Calculated properties

compound & space group & system & method & remark & result & expt. \\
\hline
Cu2O & Pn-3m & - & BLYP & - & volume 13.8 Å³ per atom & volume 12.96 Å³/atom (diffraction) \\
Ca2PtO4 & Pbam & - & TASK & - & mean electron mass 1.52 electron masses & - \\
tetragonal MnSi2 & P4/mmm & - & PBEsol & - & longitudinal speed of sound in a polycrystal 8.159 km/s; transverse speed of sound in a polycrystal 4.592 km/s; elastic Debye temperature 652.7 K & - \\
tetragonal TiSnO4 & I-4m2 & - & r2SCAN & - & volume 12.7 Å³ per atom & - \\
KH2SI & Pmma & - & r2SCAN+SOC & - & volume 30.6 Å³ per atom & - \\
rhombohedral ScAuTe2 & R-3m & - & PET-OMat-S (machine-learned potential) & - & energy of formation -0.73 eV per atom & - \\
orthorhombic Ca4RuIr3Ga2Si2 & Fmm2 & - & PET-MAD-S 1.6 (machine-learned potential) & - & energy of formation -0.72 eV per atom & - \\
monoclinic C2Cl4S2 & P21/c & - & r2SCAN+D3(BJ) & - & calculated smallest direct gap 3.185 eV & - \\
orthorhombic FrK3Br4 & Cmmm & - & HSE06 & - & density 3.333 g/cm³; mean distance to the nearest neighbour 3.379 Å; lattice constant a 9.793 Å; lattice constant b 13.81 Å; lattice constant c 4.862 Å; mean distance from the K site to its 6 nearest neighbours 3.405 Å & - \\
Ga4AlSb4As & Imm2 & - & rMS-RPBEl & doubtful: the gap is so narrow that the bands may be inverted & hole mass (harmonic mean over directions) 0.059 m_e & - \\
Zn4S2SeTe & P4mm & - & SCAN & - & volume 19.8 Å³ per atom & - \\
monoclinic Sr2CrNbO6 & C2/m & +2% uniaxial strain along [010] & BEEF-vdW & not the ground state & calculated band gap 0.90 eV & unstrained Sr2CrNbO6 (Fm-3m): band gap 2.36 eV (diffuse reflectance) \\